monoclinic Sr₃CaSb₄N₄ (Cm) by PET-OMAD-S (machine-learned potential) → ΔEf -0.58 eV per atom
tetragonal ZrV₂N₃ (P4/mmm) by r2SCAN+rVV10 → DOS within ~0.4 eV of EF 0.565 states/eV per atom, spin polarisation near the Fermi level 55.56 %, maximum atom-resolved spin moment 1.707 μ_B
TaWSe2Te2 (P3m1) by r2SCAN+rVV10 (remark: without LO-TO splitting) → highest Γ-point phonon frequency 273 cm^-1
BaMn2Bi2 (P-3m1) by DFT-r2SCAN (remark: not the ground state) → DOS within ~0.2 eV of EF 0.172 states/eV per atom, spin polarisation near the Fermi level -44.45 %, maximum atom-resolved spin moment 4.645 μ_B [experiment: BaMn2Bi2 (I4/mmm): ordered moment 3.83 μB (for Mn, at 4 K, by neutron diffraction, on a single crystal)]
rhombohedral Al₄P₃As (R3̄m) by DFT (LDA) → volume per atom 16.2 Å^3/atom
2H-tungsten diselenide (P6₃/mmc) by DFT (LDA) → computed bandgap energy 0.93 eV [experiment: band gap 1.2 eV (2H, bulk, indirect)]
GaN (gallium nitride), [0001], [11̄00] shear strain component = +4.5% by M06-SX → computed Eg (direct) 3.459 eV [experiment: unstrained GaN (wurtzite, P63mc): band gap 3.39 eV (298 K)]
monoclinic Ge₇Si (Cm), [100], [010] shear strain component = +2.25% by MS-PBEl → computed Eg (direct) 0.438 eV
rhombohedral Mg₂SeTe (R3̄m), pressurized to 2 GPa by PET-OMAD-S (machine-learned potential) → orientation-averaged phonon thermal conductivity at room temperature 3.848 W m⁻¹ K⁻¹, lattice thermal conductivity perpendicular to the c axis at room temperature 3.659 W m⁻¹ K⁻¹, lattice thermal conductivity parallel to c (300 K) 4.224 W m⁻¹ K⁻¹, isotopically pure lattice thermal conductivity κ_pure at room temperature, averaged over x, y and z 3.925 W m⁻¹ K⁻¹
tetragonal TaPtNi₂ (I4/mmm) by DFT-HSE06 → DOS within ~0.2 eV of EF 0.269 states/eV per atom, Fermi-surface average of vF 6.405 10⁵ m/s
ScAuSn (P63mc) by DFT-PBEsol → DOS within ~0.2 eV of EF 0.243 states/eV per atom, ħω_p (directional average) 1.790 eV, Drude ħω_p (ab-plane component) 1.972 eV, ħω_p,c 1.355 eV, direction-averaged ρλ 66.45 10⁻¹⁶ Ω m², product of resistivity and electron mean free path in the ab plane 57.91 10⁻¹⁶ Ω m²
tetragonal YAg₂Ga₂ (I4/mmm) by rev-vdW-DF2 → ΔEf -0.36 eV per atom
tetragonal Sc₂Sb (P4/nmm) by DFT-r2SCAN → ρλ product along [001] 87.13 10⁻¹⁶ Ω m²
tetragonal V₃Re₅ (P4/mmm) by PET-OMat-S (machine-learned potential) → wavenumber of the lowest-lying optical phonon at the Brillouin zone centre (negative if imaginary) 71.76 cm^-1
CuAlCOCl4 (P-1), +0.5% uniaxial strain along [100] by PET-OMat-S+D3(BJ) (machine-learned potential) → volume per atom 22.9 Å^3/atom [experiment: unstrained CuAlCOCl4 (P-1): volume 24.41 Å³/atom (298 K, diffraction)]
cubic WAl (Fd3̄m) by EAM (force field) → volume per atom 17.3 Å^3/atom
orthorhombic NbVB₂ (Pmc2₁) by DFT-HSE06 → computed bandgap energy 0.00 eV
trigonal RuIr₂Si₂ (P3̄m1) by OFR2 → ΔEf -0.53 eV per atom
Sr2STe (R3m), on the lattice of Ba2STe by DFT-r2SCAN → mean nearest-neighbour distance 3.309 Å, average distance from the Sr site to its 6 nearest neighbors 3.375 Å
orthorhombic PbGe₅Si₂ (Pmm2) by r2SCAN+SOC → computed bandgap energy 0.00 eV
monoclinic TaTiGeSi₃ (C2) by DFT-PBEsol → volume per atom 14.4 Å^3/atom
orthorhombic Ta₅Ru (Cmmm) by r2SCAN+SOC → volume per atom 17.1 Å^3/atom
hexagonal ZrTiAs₂ (P6̄m2) by r2SCAN+rVV10 → computed bandgap energy 0.00 eV
half-Heusler ZrCoAs, (001) plane strained biaxially by -1.2% by DFT-PBEsol → volume per atom 15.8 Å^3/atom